{"compound": "Ba(BrO3)2", "space_group": "Fdd2", "method": "r²SCAN", "volume [Å³ per atom]": 18, "expt.": "Ba(BrO3)2 (C2/c): volume 17.99 Å³/atom (diffraction)"}
{"compound": "Al2Si2O5(OH)4·H2O", "space_group": "#1", "method": "r²SCAN+rVV10", "volume [Å³ per atom]": 10}
{"compound": "Lu2Mo3O12 (lutetium molybdate)", "space_group": "#155", "method": "GGA-PBE", "volume [Å³ per atom]": 21}
{"compound": "TaUB4", "space_group": "#65", "method": "GGA-PBE", "volume [Å³ per atom]": 11}
{"compound": "PbF4", "space_group": "I4/mmm", "method": "r²SCAN", "volume [Å³ per atom]": 15, "expt.": "volume 14.48 Å³/atom (diffraction)"}
{"compound": "KBF4 (potassium tetrafluoroborate)", "space_group": "#121", "method": "GGA-PBE", "volume [Å³ per atom]": 17, "expt.": "KBF4 (Pnma): volume 13.97 Å³/atom (diffraction)"}
{"compound": "CsMoI4", "space_group": "R3m", "method": "r²SCAN+rVV10", "volume [Å³ per atom]": 42}
{"compound": "In2CaP2", "space_group": "#166", "method": "r²SCAN", "volume [Å³ per atom]": 25, "expt.": "In2CaP2 (P63/mmc): volume 24.39 Å³/atom (90 K, diffraction)"}